Q: What does HSE06 give for an Y-on-Zr substitution (YZr) (site 4 of 4) in strontium zirconium oxide Sr₄Zr₄O₁₁ (P1) (1/8 substitution) (remark: doubtful: a hybrid seldom loses a moment, so this one has probably kept a false state from its start)?
A: The computed max. energy gap near EF is 3.116 eV, the computed energy gap between occupied and unoccupied states is 0.000 eV, the net μ_spin per cell is 0.000 μ_B and the highest spin moment of any atom is 0.000 μ_B.

Task: estimate the r2SCAN+D3(BJ) result for a Cl-on-S substitution (ClS) (site 4 of 4) in W₃MoS₄Se₂Te₂ (P3m1) (1/16 substitution) (remark: doubtful).
Answer: net μ_spin per cell 0.025 μ_B and highest spin moment of any atom 0.034 μ_B

Q: What does HSE06 give for InGa₃P₂As₂ (P-4m2)?
A: The computed max. energy gap near EF is 1.519 eV and the computed energy gap between occupied and unoccupied states is 1.519 eV.

Task: estimate the GW (G₀W₀@r2SCAN) result for a neutral F vacancy in CsClF2 (Pnnm) (32-atom cell).
Answer: computed energy gap between occupied and unoccupied states 5.777 eV

Q: What does vdW-DF2 give for TiWMo₂Se₄Te₄ (Cm)?
A: The computed band gap is 0.0 eV.

Task: estimate the r2SCAN result for a Ga-on-vanadium substitution (Ga_V) in magnesium vanadium oxide MgVO₃ (Cmcm) (1/6 substitution).
Answer: net μ_spin per cell 4 μ_B and highest spin moment of any atom 0.743 μ_B

Q: What does HLE16 give for the (10-10) surface of Cd3S2Se (P63mc) (3.6 Å film)?
A: The electron affinity (EA) is 4.2 eV.

Q: What does HSE06 give for the Ru-Co-Ni-Al compound Ru₃CoNiAl₅ (P4mm) (remark: doubtful: it includes the strain energy of another functional's geometry)?
A: The E_form is -0.8 eV atom⁻¹.

Task: estimate the PBEsol result for neutral antisite Fe on the Co sublattice (FeCo) (8-fold site) in Fe-Co compound Fe₂Co₃ (I4/mmm) (25-atom host supercell).
Answer: DOS near EF (about ±0.4 eV) 0.845 states/eV per atom, spin polarization ratio near the Fermi energy -53.38 %, net μ_spin per cell 52.66 μ_B and highest spin moment of any atom 2.708 μ_B

Task: estimate the HSE06 result for the Mn-Fe-Co compound Mn₃Fe₂Co (Cmm2) (remark: doubtful: the run may have ended in a false, metastable or unconverged electronic or spin state).
Answer: net magnetic moment μ 2.4 μ_B/atom

Task: estimate the MS0 result for a Pd-on-Ge substitution (PdGe) in hafnium germanide Hf₂Ge (I4/mcm) (doped with 25% palladium).
Answer: DOS near EF (about ±0.4 eV) 0.678 states/eV per atom

Task: estimate the MACE-MPA-0 (machine-learned potential) result for the Co-Ni-Pt-Cu compound CoNiPtCu₄ (C2/c).
Answer: volume 12 Å³/atom

Task: estimate the LDA result for neutral antisite Ga on the Ag sublattice (GaAg) in Sc-Ag-Ga compound Sc₂AgGa (Fm-3m) (32-atom host supercell).
Answer: DOS near EF (about ±0.4 eV) 0.831 states/eV per atom

Q: What does optPBE-vdW give for CoNi11Zn4C2 (Fmmm)?
A: The net magnetic moment μ is 0.1 μ_B/atom.

Q: What does r2SCAN give for the scandium vanadium oxide ScVO₄ (P2/c)?
A: The computed max. energy gap near EF is 2.223 eV and the computed energy gap between occupied and unoccupied states is 2.223 eV.
In experiments on ScVO4 (I41/amd), the optical gap is 3.49 eV (77 K, lowest band of the luminescence excitation spectrum).

Task: estimate the HSE06 result for a Sb-on-B substitution (SbB) in Mg₃BN₃ (P4/mmm) (1/8 substitution).
Answer: computed max. energy gap near EF 0.659 eV, computed energy gap between occupied and unoccupied states 0.000 eV, net μ_spin per cell 0.000 μ_B and highest spin moment of any atom 0.295 μ_B